{"compound": "post-perovskite MgO3Si", "system": "+2% [010] uniaxial strain", "method": "rigid-ion Morse (force field)", "average volume per atom [Å3/atom]": 9, "observed": "unstrained MgO3Si (Pbca): volume 10.39 Å³/atom (diffraction)"}
{"compound": "Ga2InZr", "space_group": "I-4m2, tetragonal", "method": "DFT-PBEsol", "formation energy [eV/atom]": -0.5}
{"compound": "WNb2AlC2", "space_group": "P3m1", "method": "WC", "remark": "doubtful: it includes the strain energy of another functional's geometry", "formation energy [eV/atom]": -0.4}
{"compound": "C2Sc3Te2Y", "space_group": "P3m1, trigonal", "method": "DFT-PBEsol", "electronic density of states near the Fermi level (within about 0.2 eV) [states/eV per atom]": 0.304, "isotropic shear modulus μ (Hill approximation) [GPa]": 61.17, "VRH-averaged elastic modulus E [GPa]": 153.4, "single-crystal elastic constant C11 [GPa]": 168.7, "single-crystal elastic constant C12 [GPa]": 56.50, "single-crystal elastic constant C13 [GPa]": 75.97}